DFT results

Within SCAN, Ca3Mn2O8 (R-3m) is found to have a largest spin moment on one atom of 1.608 μB.
Within PBE0@PBE, Ag2Na2Cl3Br (Pmm2) is found to have a calculated smallest direct gap of 4.490 eV.
Within DFT (PBEsol), Zr5Al2C3 (R-3m) (-1.6% (11-20) biaxial strain) is found to have a calculated band gap of 0.00 eV.
Within DFT (PBEsol), Ge3C (R3m) (remark: doubtful) is found to have a mean Fermi velocity of 4.701 10⁵ m/s.
BaMnPAs (I4/mmm) (under 2 GPa pressure) was studied in DFT (PBEsol), where its volume equals 21.4 Å³ per atom.
2H-copper scandium oxide (P63/mmc) was studied in revPBE, where its calculated smallest direct gap equals 2.419 eV. In the lab, CuScO2 (3-layer polytype, R-3m) shows an optical gap of 3.88 eV (powder, UV-vis absorption spectra).
RuCu2 (Fm-3m) was studied in DFT (PBE), where its largest spin moment on one atom equals 1.319 μB.
Within DFT (PBEsol), Rb2Pd3Se4 (Fddd) is found to have a volume of 26.4 Å³ per atom.
SnGe2Se3 (C2/m) (+1.5% (010) biaxial strain) was studied in DFT-LDA, where its volume equals 23.0 Å³ per atom.
lanthanum aluminate (Cm) was studied in MACE-MPA-0 (machine-learned potential), where its volume equals 14.7 Å³ per atom. Experiment gives LaAlO3 (Pm-3m) a volume of 11.08 Å³/atom (diffraction).
Within SevenNet-l3i5 (machine-learned potential), ordered In0.75Ga0.25P0.5As0.5 (R3m) is found to have an energy of formation of -0.25 eV per atom.
Rb2PdC2 (P-3m1) was studied in DFT-LDA (remark: without LO-TO splitting), where its top optical phonon equals 1859 cm⁻¹. Experimentally, it has a highest zone-centre phonon of 1842 cm⁻¹ (powder, Raman).
Within BLYP, ZnPb (Pmma) is found to have a density of states within about 0.2 eV of the Fermi level of 0.479 states/eV per atom and a mean Fermi velocity of 9.440 10⁵ m/s.
Within DFT (PBEsol), Ga2AlN3 (P3m1) (+2.4% uniaxial strain along [0001], other dimensions held) (remark: without LO-TO splitting) is found to have a top optical phonon of 712 cm⁻¹.
Within DFT-LDA, Ca4Cl5F3 (P-43m) is found to have a calculated band gap of 4.77 eV.
Lu4AlNbO10 (Cc) (-2.4% biaxial strain in the (100) plane) was studied in DFT (PBE) (remark: doubtful), where its mean electron mass equals 6.43 electron masses.